## Ti2Rh [I4/mmm, no. 139]
DFT (PBEsol) results
remark: without LO-TO splitting
top zone-centre optical mode: 348 cm^-1

## Ni4N [Pm-3m, no. 221], -2.4% (001) biaxial strain
DFT (r2SCAN) results
remark: doubtful; without LO-TO splitting
top zone-centre optical mode: 693 cm^-1

## In3GaAl2N6 [P3m1, no. 156]
r2SCAN+D3(BJ)-ATM results
remark: without LO-TO splitting
top zone-centre optical mode: 811 cm^-1

## InSiTe3 [P-31m, no. 162], +2.4% (0001) biaxial strain
DFT (LDA) results
remark: without LO-TO splitting
top zone-centre optical mode: 489 cm^-1

## V3C4 [Immm], on the lattice of V3B4
DFT (PBEsol) results
remark: without LO-TO splitting
top zone-centre optical mode: 1086 cm^-1

## SrCaMgPAs [Cmc21, no. 36], at 1 gigapascals
MACE-MPA-0 (machine-learned potential) results
remark: without LO-TO splitting
top zone-centre optical mode: 308 cm^-1

## TlScTe2 [R3m, no. 160]
DFT (r2SCAN) results
remark: without LO-TO splitting
top zone-centre optical mode: 236 cm^-1

## BaSrAsBr [R3m, no. 160]
vdW-DF2 results
remark: without LO-TO splitting
top zone-centre optical mode: 152 cm^-1

## HfGe3S2Se6 [Pm, no. 6]
rVV10 results
remark: without LO-TO splitting
top zone-centre optical mode: 299 cm^-1

## Cd4ZnSe5 [I-4m2, no. 119]
DFT (PBEsol) results
remark: without LO-TO splitting
top zone-centre optical mode: 209 cm^-1

## MoCo3 [I4/mmm, no. 139], fixed MoPt3 cell
DFT (r2SCAN) results
remark: doubtful; without LO-TO splitting
top zone-centre optical mode: 158 cm^-1

## Ti4Pt4In2BiSb [I-4], +1.5% uniaxial strain along [110]
DFT (r2SCAN) results
remark: without LO-TO splitting
top zone-centre optical mode: 256 cm^-1

## antiperovskite La3InO
SevenNet-l3i5 (machine-learned potential) results
remark: without LO-TO splitting
top zone-centre optical mode: 261 cm^-1

## Pb6HgSe3Te4 [R3m, no. 160]
DFT (PBEsol) results
remark: without LO-TO splitting
top zone-centre optical mode: 160 cm^-1

## CaRu2P2 [I4/mmm, no. 139]
PET-OMat-S (machine-learned potential) results
remark: without LO-TO splitting
top zone-centre optical mode: 360 cm^-1

## Cu2ZnBr4 [P-42m], at 3 GPa
PBEsol+D3(BJ)-ATM results
remark: without LO-TO splitting
top zone-centre optical mode: 237 cm^-1

## Ca2RhPt3 [R-3m, no. 166], sheared by +6.75% between the [1-100] and [0001] axes
hybrid DFT (HSE06) results
remark: without LO-TO splitting
top zone-centre optical mode: 248 cm^-1

## Ba4Se2BrCl3 [Cm, no. 8], fixed Sr4Se2BrCl3 cell
DFT (r2SCAN) results
remark: without LO-TO splitting
top zone-centre optical mode: 217 cm^-1

## MoCoP [P-62m]
MACE-MPA-0 (machine-learned potential) results
remark: without LO-TO splitting
top zone-centre optical mode: 388 cm^-1

## IrCuZn4 [P4/mmm]
PET-OMAD-S (machine-learned potential) results
remark: without LO-TO splitting
top zone-centre optical mode: 213 cm^-1

## hexagonal-diamond Ge [P63/mmc], +2% uniaxial strain along [1-100]
DFT (r2SCAN) results
remark: without LO-TO splitting
top zone-centre optical mode: 294 cm^-1
experimental value: unstrained Ge (4-layer polytype, P63/mmc): highest zone-centre phonon = 299 cm⁻¹ (powder, Raman)

## HfRu2In [Fm-3m]
DFT (LDA) results
remark: without LO-TO splitting
top zone-centre optical mode: 197 cm^-1

## MgFePt2 [P4/mmm, no. 123], +0.5% (001) biaxial strain
hybrid DFT (HSE06) results
remark: without LO-TO splitting
top zone-centre optical mode: 300 cm^-1

## ZnTe [P3m1]
DFT (r2SCAN) results
remark: without LO-TO splitting
top zone-centre optical mode: 203 cm^-1
experimental value: ZnTe (zinc blende, F-43m): highest zone-centre phonon = 177 cm⁻¹ (single crystal, 300 K, off-resonance Raman)

## La4SnPb3O4 [I4mm, no. 107]
hybrid DFT (HSE06) results
remark: without LO-TO splitting
top zone-centre optical mode: 508 cm^-1

## La2AgSi [Fm-3m, no. 225]
WC results
remark: without LO-TO splitting
top zone-centre optical mode: 189 cm^-1

## Mg2Sc2Au3Zn [P-4m2, no. 115]
PET-OMat-S (machine-learned potential) results
remark: without LO-TO splitting
top zone-centre optical mode: 250 cm^-1

## Ti6BSb2 [P-62m, no. 189]
DFT (PBEsol) results
remark: without LO-TO splitting
top zone-centre optical mode: 573 cm^-1

## Al2PAsO8 [Cmmm]
SevenNet-l3i5 (machine-learned potential) results
remark: without LO-TO splitting
top zone-centre optical mode: 826 cm^-1

## FrFeF6 [R-3, no. 148], fixed FrOsF6 cell
HISS results
remark: without LO-TO splitting
top zone-centre optical mode: 700 cm^-1

## Nb2Ge3 [I4/mmm, no. 139]
PET-OMat-S (machine-learned potential) results
remark: without LO-TO splitting
top zone-centre optical mode: 202 cm^-1

## Cu2GeS3 [Imm2, no. 44], +2.4% strain along the [001] axis, no transverse cell relaxation
DFT (PBEsol) results
remark: without LO-TO splitting
top zone-centre optical mode: 375 cm^-1